Calculated properties

[r2SCAN meta-GGA] tantala (Pbam), +1% uniaxial deformation along [100]: calculated smallest direct gap = 3.454 eV [experimental value: unstrained Ta2O5 (Amm2): band gap = 4.0 eV (powder, diffuse reflectance)]
[HSE12] S1 Se7 Sn3 Ti1 (P3m1), at 3 GPa: calculated smallest direct gap = 1.263 eV
[B3PW91] brookite titanium dioxide, [100] axis strained by +1.5%, remaining dimensions unchanged: calculated smallest direct gap = 4.022 eV [experimental value: unstrained TiO2 (brookite, Pbca): band gap = 3.2 eV (direct)]
[HSE06 hybrid DFT] As1 Fr1 Mn1 (P4/nmm): calculated smallest direct gap = 0.385 eV, largest spin moment on one atom = 4.161 μB
[HSE06+D3] Bi1 Cl1 H2 I3 Sc1 (P3m1), at the lattice parameters of YScH2ClI3: calculated smallest direct gap = 1.640 eV
[r2SCAN meta-GGA] Pb3 S4 Zn1 (P4/mmm), at the lattice parameters of Pb3CdS4: calculated smallest direct gap = 0.664 eV
[HSE12] Bi1 Ca2 Mg2 P2 Sb1 Sr2 (Cm): calculated smallest direct gap = 1.650 eV
[r2SCAN+D3(BJ)-ATM] orthopyroxene magnesium metagermanate, -1.5% biaxial strain parallel to (001): calculated smallest direct gap = 3.961 eV [experimental value: unstrained MgGeO3 (Pbca): optical gap = 5.68 eV (polycrystal, 295 K, diffuse reflectance)]
[r2SCAN+rVV10] C8H8N2Se2 (C2/c), at 3 GPa: calculated smallest direct gap = 1.333 eV
[optB88-vdW] Hf1 Mg1 O5 Ti1 (Cmc2_1): calculated smallest direct gap = 3.365 eV
[r2SCAN+rVV10] Zn2Hg2SSe3 (R3m): calculated smallest direct gap = 0.192 eV
[HSE06 hybrid DFT] Cu3 P1 S2 Te2 (Pc): calculated smallest direct gap = 1.135 eV
[GGA-PBEsol] In1 S1 Se1 (P2_1/c): calculated smallest direct gap = 1.472 eV
[HSE06 hybrid DFT] Cd1 P4 Sc4 Se1 (R3m): calculated smallest direct gap = 2.247 eV
[HSE06 hybrid DFT] gallium(III) oxide (Cmcm), at the lattice parameters of Al2O3: calculated smallest direct gap = 4.851 eV [experimental value: unstrained Ga2O3 (β, C2/m): smallest direct gap = 4.9 eV (ARPES)]
[HSE06 hybrid DFT] AlGa3P4 (P3m1): calculated smallest direct gap = 2.346 eV
[GW (G0W0 from r2SCAN)] CuInSi2O6 (R3), -0.5% biaxial strain in the (0001) plane: calculated smallest direct gap = 2.368 eV
[HSE06 hybrid DFT] Ag3 As2 Na3 (R-3m), +3.6% uniaxial deformation along [1-100]: calculated smallest direct gap = 1.068 eV, energy relative to the unstrained cell = 2.170 meV/atom, uniaxial stress, positive in tension = 0.839 GPa
[mBJ] Cu1 S1 Te1 Y1 (P2_1/c), +1.5% shear deformation between [010] and [100]: calculated smallest direct gap = 0.807 eV
[PBEsol0] C2N2S (Cmce): calculated smallest direct gap = 5.859 eV, median energy of the optical transitions = 9.793 eV
[SCAN0] zinc-blende SiSn: calculated smallest direct gap = 2.338 eV
[HSE06@PBE] As1 Ca2 I1 (P3m1), +1.12% shear deformation between [0001] and [1-100]: calculated smallest direct gap = 2.798 eV
[HSE06 hybrid DFT] O6 Sn2 Ti1 (P-31m), at the lattice parameters of ZrSn2O6: calculated smallest direct gap = 3.741 eV
[r2SCANh] As1 In4 P1 Sb2 (Aem2), at 0.5 GPa: calculated smallest direct gap = 0.544 eV